monoclinic AlGaN₃Y [Cm], ε_[001] = -0.75%, uniaxial
functional: LDA
calculated E_gap: 2.24 eV

orthorhombic GeHgSe₂ [Pmn2₁], (001) biaxial strain, ε = -1.2%
functional: SCAN
remark: doubtful: it relaxed to a cell whose proportions differ from the given one's by over 8%
elastic strain energy: 1.842 meV per atom
direction-averaged in-plane stress σip (positive for tension): -0.922 GPa

β-O₈P₂Pb₃ [R3̄m], (112̄0) biaxial strain, ε = +2%
functional: rev-vdW-DF2
strain perpendicular to the (112̄0) plane: -1.915 %

rhombohedral ClILi₂ [R3̄m], -3.6% biaxial (101̄0) strain at constant perpendicular cell length
functional: GW (G₀W₀@PBE)
calculated minimum direct band gap: 5.084 eV

trigonal CGe₅Sn₂ [P3m1]
functional: PBEsol
mean atomic volume: 22.8 Å3/atom

tetragonal AlCuNi [I4̄m2]
functional: EAM (force field)
remark: doubtful
lowest zone-centre optic mode frequency (negative when imaginary): 191.6 cm-1

HfZrW2P4 [Pmm2], -2.25% biaxial strain in the (010) plane
functional: CHGNet 0.3.0 (machine-learned potential)
mean atomic volume: 16.1 Å3/atom

W3MoSe8 [Pmm2], +1.6% uniaxial strain along [100], other dimensions held
functional: GFN1-xTB (tight binding)
hole eff. mass (directional harmonic avg.): 0.728 m₀
elastic strain energy: 2.433 meV per atom
applied uniaxial stress (σ > 0 for tension): 2.514 GPa

FeCo9 [Amm2], at 3 GPa
functional: PET-OMat-S (machine-learned potential)
mean atomic volume: 10.0 Å3/atom

tetragonal CaO₆Sn₂Sr [I4̄2m]
functional: MACE-MPA-0 (machine-learned potential)
remark: without LO-TO splitting
highest Γ-point phonon frequency: 726 cm-1

B2 AlNi [Pm3̄m]
functional: r2SCAN+rVV10
mean atomic volume: 11.7 Å3/atom
experiment: volume 11.96 Å³/atom (diffraction)

hexagonal CaO₂Zn [P6̄m2]
functional: MACE-MPA-0 (machine-learned potential)
remark: without LO-TO splitting
highest Γ-point phonon frequency: 484 cm-1